r2SCAN meta-GGA run on NdNiAl (#62) (remark: 4f levels left out) finished: calculated band gap = 0.00 eV
HSE06 hybrid DFT run on beta-Li3PO4 (Pmn21) finished: calculated band gap = 8.01 eV; vs observed: Li3PO4 (Pnma): optical gap = 8.37 eV (single crystal, 78 K, optical absorption edge at K = 100 cm-1)
DFT (PBE) run on Ba3LaBi2 (#63) finished: calculated band gap = 0.00 eV
r2SCAN meta-GGA run on sodium tungstate (#227) finished: calculated band gap = 5.71 eV
DD-r2SCANH with spin-orbit coupling run on Cu2CdI4 (#121) finished: calculated band gap = 2.95 eV
an optimally tuned hybrid with spin-orbit coupling run on BaYCuTe3 (#63) finished: calculated band gap = 1.26 eV
DD-RSH-CAM run on CaMg2Cl6 (#162) finished: calculated band gap = 8.85 eV
HSE06 hybrid DFT run on cubic perovskite RbPaO3 finished: calculated band gap = 4.97 eV
HSE06 hybrid DFT run on Na2RaSrAs2 (P4/nmm) finished: calculated band gap = 1.03 eV
HSE06 hybrid DFT run on La4O4ICl3 (#99) finished: calculated band gap = 4.82 eV
G0W0 with spin-orbit coupling run on Bi2B8O15 (P-1) finished: calculated band gap = 6.17 eV
r2SCAN meta-GGA run on Mg4B6O13 (#217) finished: calculated band gap = 5.57 eV
r2SCAN meta-GGA run on RbLiY2O4 (#160) finished: calculated band gap = 4.04 eV
HSE06 hybrid DFT run on BaSnS3 (Pnma) finished: calculated band gap = 1.69 eV
DD-r2SCANH with spin-orbit coupling run on barium metasilicate (#166) finished: calculated band gap = 6.86 eV
r2SCAN meta-GGA run on ScGaO2(OH)2 (#6) finished: calculated band gap = 4.41 eV
HSE06+D3 run on MgBe2N2 (#166) finished: calculated band gap = 3.47 eV
r2SCAN meta-GGA run on NdRh4Ga4 (#129) (remark: 4f levels left out) finished: calculated band gap = 0.00 eV
r2SCAN+rVV10 run on lithium hexafluorotitanate (#139) finished: calculated band gap = 0.00 eV
HSE06 hybrid DFT run on Cs2HfO3 (#63) finished: calculated band gap = 5.38 eV
HSE06 hybrid DFT run on proustite silver thioarsenite finished: calculated band gap = 1.77 eV; vs observed: band gap = 2.0 eV (approximate)
r2SCAN meta-GGA run on ZrNiSi (Pnma) finished: calculated band gap = 0.00 eV
HSE06 hybrid DFT run on RbYSe2 (#166) finished: calculated band gap = 2.78 eV
r2SCAN+rVV10 run on KYb3Si5 (#63), non-spin-polarized finished: calculated band gap = 0.00 eV